Computed values

| formula | symmetry | case | theory | volume per atom [Å³ per atom] | experiment |
|---|---|---|---|---|---|
| C15 LuNi2 | - | - | optPBE-vdW | 14.9 | volume 14.81 Å³/atom (diffraction) |
| tetragonal triiron aluminide | I4/mmm | biaxially strained by -3% in the (001) plane | EAM (force field) | 12.2 | - |
| monoclinic barium bismuthate | C2/m | at 6 gigapascals | PET-OMat-S (machine-learned potential) | 16.4 | BaBiO3 (C2/m) at ambient pressure: volume 16.35 Å³/atom (diffraction) |
| α-tungsten | - | - | PBEsol | 15.7 | volume 15.85 Å³/atom (diffraction) |
| B2 VRu | - | - | r²SCAN | 13.3 | volume 13.37 Å³/atom (diffraction) |
| monoclinic Cu2 S2 Se2 Ti1 Zn1 | C2 | - | PBEsol | 19.8 | - |
| orthorhombic Si6 V2 W1 | C222 | - | MACE-MPA-0 (machine-learned potential) | 12.9 | - |
| monoclinic Rh2 V3 | C2/c | - | HSE06 | 13.3 | - |
| tetragonal Ag2 Mg1 Sn1 | P4/mmm | - | r²SCAN | 19.4 | - |
| D022 Pd3In | - | - | WC | 15.8 | - |
| monoclinic Ga2 Mg3 P4 | C2/c | at 6 gigapascals | PET-MAD-S 1.6 (machine-learned potential) | 18.3 | - |
| monoclinic ordered CdAlSi0.5Ge0.5O4F | C2 | -2.4% [010] uniaxial strain | PBEsol | 10.9 | - |
| cubic Ag3 Hf1 Na1 Te4 | P-43m | - | PBEsol | 31.2 | - |
| AgBC4N4 | P-43m | at 6 GPa | PBEsol | 16.6 | - |
| hexagonal Al1 V3 | P63/mmc | - | LDA | 13.2 | - |
| Ag3Rh3Ir6Al4 | Cm | at 8 GPa | PBEsol | 13.9 | - |